Calculated properties

We ran PET-MAD-S 1.6 (machine-learned potential) on Cs4AsI (space group R-3m) (P2/m chemical order, 50% hetero-pairs) and found that its volume is 58.8 Å³/atom.
We ran DFT-r2SCAN on ordered Mg0.4Hg0.6Te (space group I-4m2) and found that its volume is 34.8 Å³/atom.
When karrooite (MgTi2O5) (space group Cmcm) (+0.8% biaxial strain in the (010) plane) is calculated with rigid-ion Morse (force field), the volume is 11.8 Å³/atom. Measurements on unstrained MgTi2O5 (Cmcm) find a volume of 11.37 Å³/atom (diffraction).
We ran DFT (LDA) on lithium oxide (space group P42/mnm) and found that its volume is 9.2 Å³/atom. Experiment gives Li2O (Fm-3m) a volume of 8.26 Å³/atom (diffraction).
When PdPtSe2O6 (space group P-1) (uniaxially strained by -2% along [001]) is calculated with rev-vdW-DF2, the volume is 15.2 Å³/atom.
We ran r2SCAN+D3(BJ) on C6H14N2 (space group P21/c) (+0.75% biaxial strain in the (001) plane) and found that its volume is 7.6 Å³/atom. Measurements on unstrained C6H14N2 (P21/c) find a volume of 8.56 Å³/atom (170 K, diffraction).
We ran rVV10 on C12H12S4 (space group P21/c) (at 2 gigapascals) and found that its volume is 9.2 Å³/atom. Experimentally, C12H12S4 (P21/c) at ambient pressure has a volume of 10.66 Å³/atom (296 K, diffraction).
We ran DFT (LDA) on Heusler ScCo2Sn and found that its volume is 13.8 Å³/atom. Measurements on ScCo2Sn (Fm-3m) find a volume of 14.81 Å³/atom (diffraction).
We ran DFT-PBEsol on L12 TiPt3 (space group Pm-3m) (uniaxially strained by -1% along [110]) and found that its volume is 14.8 Å³/atom. Measurements on unstrained TiPt3 (Pm-3m) find a volume of 14.80 Å³/atom (diffraction).
When Cr2B (space group I4/mcm) (+1% uniaxial strain along [001]) is calculated with DFT-PBEsol, the volume is 9.2 Å³/atom. Experiment gives unstrained Cr2B (I4/mcm) a volume of 9.67 Å³/atom (diffraction).
We ran DFT (LDA) on C4H10Se (space group P1) and found that its volume is 8.2 Å³/atom.
When Ge2N2O (space group Imm2) (+2% biaxial strain parallel to (100)) is calculated with DFT (LDA), the volume is 13.8 Å³/atom. In the lab, unstrained Ge2N2O (Cmc21) shows a volume of 13.68 Å³/atom (diffraction).
We ran DFT-r2SCAN on Pd2AgSn6 (space group C2/m) and found that its volume is 23.0 Å³/atom.
When Pt5CuP (space group P4/mmm) is calculated with BEEF-vdW, the volume is 15.4 Å³/atom.
We ran DFT-PBEsol on YbFeIn5 (space group P4/mmm) (remark: not the ground state) and found that its volume is 21.8 Å³/atom.
When Mg3Zn3S4Te2 (space group P3m1) is calculated with BEEF-vdW, the volume is 25.2 Å³/atom.